[r²SCAN] lithium actinium mercury germanide LiAc4HgGe2 in R-3m: DOS within ~0.4 eV of EF = 0.809 states/eV per atom
[PBE+D3(BJ)] In2SeS in P3m1, sheet, 4 layers: average nearest-neighbor distance ⟨dNN⟩ = 2.593 Å, thickness excluding van der Waals radii = 29.80 Å, average layer spacing d_avg = 8.177 Å
[PET-OMat-S (machine-learned potential)] Pb2SSe (100) in P4/nmm, 6.4 Å thick layer: surface energy σ = 0.42 J m⁻²
[r²SCAN] indium gallium arsenide In4GaAs5 in R3m, (11-20)-oriented surface, 4.2 Å thick layer: calculated minimum direct band gap = 1.968 eV; vs lab value: In0.8Ga0.2As (alloy, zinc blende, F-43m): band gap = 0.56 eV (film, 77 K, photoluminescence)
[PBE+D3(BJ)] α-quartz silicon(IV) oxide (0001) in P3_221, 16.3 Å thick layer: E_vac − E_CBM = 4.49 eV; vs lab value: SiO2 (amorphous): electron affinity = 0.9 eV (300 K, approximate)
[PBE+D3(BJ)] ZB gallium monoarsenide (remark: doubtful: the gap is so narrow that the bands may be crossed or inverted): calculated minimum direct band gap = 0.078 eV; vs lab value: band gap = 1.43 eV (sphalerite, at Γ)
[PET-MAD-S 1.6 (machine-learned potential)] CsRb3F4 in Pm-3m: volume per atom = 23.7 Å^3/atom
[GGA-PBEsol] α-cristobalite aluminium orthophosphate: D_calc = 2.218 g cm⁻³, average nearest-neighbor distance ⟨dNN⟩ = 1.569 Å, unit cell dimension a = 7.170 Å, unit-cell edge length b = 7.183 Å, length of lattice vector c = 7.091 Å, average nearest-neighbor distance around Al (CN = 4) = 1.743 Å; vs lab value: density = 2.28 g/cm³ (orthorhombic (pseudotetragonal), calculated from X-ray cell), a = 7.084, b = 7.082, c = 6.999 Å (powder, on the paper's own axes)